Calculated properties

crystal  space group  case  functional  atomic volume [Å³/atom]  expt.
OsIr2  P-3m1  -  r²SCAN+rVV10  14.0  -
KRhGeSeS₃  R3̄, no. 148  -  r²SCAN  26.4  -
WRe₃ON₇H₄  Pm, no. 6  no spin  r²SCAN+rVV10  9.0  -
Cs₂NiAl₄Si₂  I4/mmm, no. 139  -  r²SCAN+rVV10  23.2  -
Al₈Mo₁₁ReN₂₄  Amm2, no. 38  -  r²SCAN  9.7  -
CsSc12Si2Te12  P-3m1  -  r²SCAN+rVV10  25.7  -
Ga2SiO5  P21/m  -  HSE  11.9  -
PtTlBi  F4̄3m, no. 216  -  r²SCAN+rVV10  24.8  -
Fe₃Al₂Si₃  P4̄n2, no. 118  -  r²SCAN  12.2  Fe3Al2Si3 (P-1): volume 12.54 Å³/atom (293 K, diffraction)
UPt₆Sn  P4/mmm, no. 123  -  r²SCAN  17.1  -
MgZnO₂  Fd3̄m, no. 227  -  r²SCAN  9.5  -
CuSb  P63/mmc  -  r²SCAN  19.3  -
Y₇Sc₄VN₁₂  Cm, no. 8  -  r²SCANh  13.1  -
LiSrCuGeSe₄  I4̄, no. 82  -  HSEsol  23.2  -
Sr₄O₃F₂  R3̄m, no. 166  -  r²SCAN  16.9  -
Na₂Li₂Sr₂CaSi₂N₆  P1, no. 1  -  r²SCAN  13.5  -